DFT results

With MACE-MPA-0 (machine-learned potential), we obtain for tetragonal BaSrHf₂O₆ (space group P4/mmm, #123) a mean atomic volume of 14.5 A^3/atom.

With GGA-PBE, we obtain for rock salt hafnium nitride a mean atomic volume of 11.5 A^3/atom. Experimentally, it has a volume of 11.53 Å³/atom (diffraction).

Calculations on monoclinic Sb₄SeS₃Te₂ (space group Pm, #6) with PET-OMat-S+D3(BJ) (machine-learned potential) yield a mean atomic volume of 26.8 A^3/atom.

With r²SCAN, we obtain for rhombohedral Nb₂Cd₃SbP₃ (space group R3m, #160) a mean atomic volume of 23.5 A^3/atom.